Simulation summary

formula & space group & case & theory & remark & volume [Å³/atom] & experiment \\
\hline
Mn2CoSn & F-43m & - & DFT-r2SCAN & - & 14.9 & - \\
Sb6S2Te7 & C2/m & - & MACE-MPA-0+D3(BJ) (machine-learned potential) & - & 29.7 & - \\
ScAl2Ga2N5 & Imm2 & Imm2 order with 40% unlike pairs & MACE-MPA-0 (machine-learned potential) & - & 11.8 & - \\
A15 Cr3Pt & - & at 5 gigapascals & DFT-PBEsol & - & 12.1 & Cr3Pt (Pm-3n) at ambient pressure: volume 13.08 Å³/atom (diffraction) \\
VPt5 & P4/mmm & - & MS1 & - & 14.4 & - \\
vacancy-ordered double perovskite Cs2PtI6 & - & biaxial ε∥ = +1.5%, (111) plane & DFT-r2SCAN & - & 44.0 & unstrained Cs2PtI6 (Fm-3m): volume 38.59 Å³/atom (diffraction) \\
PuSn3 & Pm-3m & - & DFT (LDA) & not the ground state & 23.5 & volume 24.81 Å³/atom (diffraction) \\
chalcopyrite-type ZnSnP2 & - & biaxial ε∥ = +2%, (001) plane & DFT-HSE06 & - & 23.2 & - \\
C10H4Bi2S2 & P21/c & - & r²SCAN+D4 & - & 14.3 & - \\
Os2Ir & C2/m & - & DFT-r2SCAN & - & 14.1 & - \\
NiW3 & Fm-3m & - & PET-OMat-S (machine-learned potential) & - & 15.0 & - \\
MnFe2Pt2Ni & P4/mmm & - & DFT-PBEsol & not the ground state & 13.0 & - \\
Mg2Ge3 & C2/m & - & HISS & - & 19.3 & - \\
Hf3TiPt6 & Amm2 & biaxial ε∥ = +1%, (001) plane & PET-OMat-S (machine-learned potential) & - & 17.6 & - \\
BSc3N4 & Imm2 & - & DFT-r2SCAN & - & 12.4 & - \\
YGe2TaO8 & I-4m2 & under uniaxial strain of +4.5% in the [001] direction & CHGNet 0.3.0 (machine-learned potential) & - & 12.5 & - \\
Ru4FeAl3 & P4/mmm & -1.5% uniaxial strain along [001] & PET-OMat-S (machine-learned potential) & - & 13.3 & - \\
ZrTaS2Te2 & P3m1 & - & vdW-DF2 & - & 28.2 & - \\
CdSiAsP & I212121 & - & DFT-r2SCAN & - & 22.6 & - \\
Zn4S2SeTe & Pm & biaxial ε∥ = -0.8%, (001) plane & DFT-HSE06 & - & 22.7 & - \\
C4H4As8 & P21/c & at 2 GPa & rVV10 & - & 16.6 & - \\
SnSeO & P3m1 & - & r²SCAN+D3(BJ) & - & 18.0 & - \\
B3NP2 & P3m1 & - & PET-OMat-S (machine-learned potential) & - & 9.8 & - \\
Sn3Ge12Si & R3m & +1.6% biaxial strain in the (0001) plane & SevenNet-l3i5 (machine-learned potential) & - & 26.0 & - \\